Simulation summary

* Mo2Ta3N5 (R-3m), at 20 GPa: r2SCAN meta-GGA V/N 9.9 Å3/atom
* CoNi2Si6 (Immm, no. 71): optB86b-vdW (remark: doubtful: it includes the strain energy of another functional's geometry) heat of formation -0.41 eV/atom
* AgCuS (silver copper sulfide) (Cmcm, no. 63): HSE06 hybrid DFT (remark: doubtful: the step to a band edge, which was taken from another method's bands, may not hold here) calculated smallest valence-to-conduction band gap at the same k-point 1.031 eV; vs observed: AgCuS (room-temperature orthorhombic (beta), Cmc21): band gap 1.25 eV (powder, 300 K, diffuse reflectance)
* WMo3N2 (P-4m2), P-4m2 order with 50% unlike pairs: r2SCAN meta-GGA density 11.51 g/cm3, avg. NN distance rNN 2.096 Å, lattice parameter a 4.276 Å, c lattice constant 7.885 Å
* CuAu-type Ga0.5In0.5P, (001) in-plane biaxial strain of +0.8%: DFT-LDA V/N 22.4 Å3/atom
* 8H-ZnS (P63mc), +1% biaxial strain in the (10-10) plane, other dimensions held: DFT (PBEsol) calculated Eg 1.98 eV; vs observed: unstrained ZnS (8H, P63mc): band gap 3.83 eV
* GeGaSbTe4, isolated sheet, both in-plane lattice constants changed by +1.2%: RPBE+SOC (remark: doubtful) ionization potential 4.91 eV
* VCr2AlO6 (R3, no. 146), (0001) in-plane biaxial strain of +1%: PW91 (remark: not the ground state) calculated Eg 0.19 eV
* InGa3Al3Sb7 (Cm, no. 8): PET-OMAD-S (machine-learned potential) K0 48 GPa
* W3NbS4Te4 (Pm, no. 6): DFT (PBE) (remark: doubtful: it includes the strain energy of another functional's geometry) heat of formation -0.42 eV/atom
* WSeTe, isolated sheet, both in-plane lattice constants changed by +1.2%: DFT (PBE) electron affinity χ 3.64 eV
* PbAl2ZrO6 (R32): rev-vdW-DF2 calculated smallest valence-to-conduction band gap at the same k-point 2.900 eV
* CsCr3F10 (Fm-3m, no. 225): PBE+U heat of formation -2.61 eV/atom
* B4 magnesium oxide, uniaxial strain ∥ [11-20]: -0.8%: DFT-LDA E_strain 0.284 meV/atom, uniaxial stress σ (positive in tension) -0.971 GPa
* CaMg4Mn (P-6m2, no. 187): MACE-MPA-0 (machine-learned potential) (remark: without LO-TO splitting) highest-frequency Γ mode without LO–TO splitting 337 cm-1
* Na2PdC2 (P-3m1, no. 164): DFT (PBEsol) V/N 17.8 Å3/atom
* WGeSi (I4mm, no. 107), +1.12% shear, axes [100] and [001]: LDA (VWN) density of states within about 0.2 eV of the Fermi energy 0.170 states/eV per atom, average Fermi velocity 4.855 10⁵ m/s
* Ca8Mn3Rh2 (P4mm, no. 99): DFT (PBE) total magnetic moment per atom 0.00 μB/atom
* Ga2TeSe (R3m), -2.25% biaxial strain in the (0001) plane: PBE+D3(BJ) lowest ω_opt(Γ) (< 0 if imaginary) 49.06 cm-1
* Nb2Se5 (I4/mmm, no. 139): DFT (PBEsol) V/N 38.9 Å3/atom
* W2As3 (C2/m, no. 12): DFT (PBEsol) density of states within about 0.2 eV of the Fermi energy 0.372 states/eV per atom
* ordered K1.5Li0.5O (Pn-3m, no. 224), under 12 GPa: DFT (PBEsol) V/N 15.2 Å3/atom
* B20 RuGe (P213), at 4 GPa: r2SCAN meta-GGA melting temperature 1749 K; vs observed: RuGe (P213) at ambient pressure: melting point 1500 °C (approximate)
* Ru2N (R-3m, no. 166): MACE-MPA-0 (machine-learned potential) V/N 11.2 Å3/atom